NaLaAl2Ge2 in Pmm2 / GGA-PBE / cell volume per atom: 23.9 Å³ per atom
CsKCr4O9 in C2/m, no. 12 / PBE+U / maximum spin magnetic moment on a single atom: 2.870 μB
ZnSnO2 in P4mm / SevenNet-0+D3(BJ) (machine-learned potential) / cell volume per atom: 15.1 Å³ per atom
ZrCuPb in P63/mmc / PW91 / cell volume per atom: 20.0 Å³ per atom
SnCd3Se2Te2 in Pm, on the lattice of SnGe3Se2Te2 / rev-vdW-DF2 / mean distance to the closest neighbouring atom: 2.859 angstrom / mean distance d_avg of the 3 nearest atoms from the Cd site: 2.914 angstrom
PbSe, sheet / GGA-PBEsol / computed smallest direct gap: 1.113 eV
Bi2Sb2Se3Te3 in Cm, +3% biaxial strain in the (001) plane / HSE06@PBE / computed smallest direct gap: 0.215 eV
Pb6C5Ge in P3m1, no. 156 / r²SCAN+rVV10 / cell volume per atom: 20.4 Å³ per atom
In2Ga3AlP6 in Cm, -3% uniaxial strain along [010] / GFN1-xTB (tight binding) / strain energy: 6.731 meV/atom / axial stress under uniaxial loading (tensile positive): -3.137 GPa
NaCl-type ScP / PET-OMAD-S (machine-learned potential) / speed of sound (longitudinal, polycrystalline): 7.162 km s⁻¹ / transverse acoustic velocity vT in polycrystalline form: 4.150 km s⁻¹ / Debye characteristic temperature from elastic data: 522.7 K
ScVCu2 in P4/mmm / GGA-PBEsol / cell volume per atom: 14.6 Å³ per atom
Al2Nb in P6/mmm, no. 191 / SevenNet-l3i5 (machine-learned potential) / cell volume per atom: 16.3 Å³ per atom
BAlN2 in P3m1, no. 156 / GW (G0W0 from PBE) / computed smallest direct gap: 6.470 eV
Hg2CdTe3 in P3m1, no. 156 / GGA-PBEsol (remark: doubtful: the k-mesh, or the interpolation on it, may be too coarse) / elastic stiffness constant C44: 10.22 GPa / isotropic Poisson ratio (VRH): 0.372 / speed of sound (longitudinal, polycrystalline): 2.826 km s⁻¹ / transverse acoustic velocity vT in polycrystalline form: 1.275 km s⁻¹ / Debye characteristic temperature from elastic data: 131.5 K
Li3GaN2 in I4_1/amd, no. 141 / GGA-PBEsol / softest optical mode frequency at q = 0 (negative if unstable): -121.7 cm^-1 / mean clamped-ion dielectric constant: 5.774 / orientationally averaged refractive index in the long-wavelength limit: 2.403
Si4Ge3C in P-43m, no. 215, ε_biax = +2% in the (111) plane / GGA-PBE (remark: doubtful) / electronic density of states near the Fermi level (within about 0.2 eV): 0.057 states/eV per atom
AlN in F-43m, no. 216, ε_biax = -2% in the (111) plane / GGA-PBEsol / strain energy: 13.67 meV/atom / mean biaxial stress (tension positive): -10.64 GPa
Ba5In4S7Te4 in Imm2, no. 44 / revPBE+D3(BJ) / computed energy gap: 1.34 eV [lab value: band gap 2.13 eV (optical absorption edge)]
ordered Hg0.5Mg0.5Te in P6_3mc, no. 186 / MACE-MPA-0 (machine-learned potential) / bulk modulus B0: 34 GPa
GeSi2O6 in C222, no. 21, ε_biax = +1.2% in the (100) plane / DFT-LDA / computed energy gap: 4.47 eV
ordered GaP0.2As0.8 in R3m, no. 160, ε_biax = +0.5% in the (0001) plane / GGA-PBE / cell volume per atom: 23.3 Å³ per atom
KScHf2O6 in Amm2, no. 38, under an applied pressure of 10 GPa / GGA-PBEsol / directionally averaged hole effective mass (harmonic mean): 1.697 m0
SiSn in Fm-3m / PET-MAD-S 1.6 (machine-learned potential) / relative energy vs. the P-3m1 polymorph: 210.1 meV/atom
IrNi7Ge2Si6 in Pm, +3% biaxial strain in the (001) plane / GGA-PBE / electronic density of states near the Fermi level (within about 0.4 eV): 0.309 states/eV per atom / strain energy: 18.13 meV/atom / mean biaxial stress (tension positive): 6.993 GPa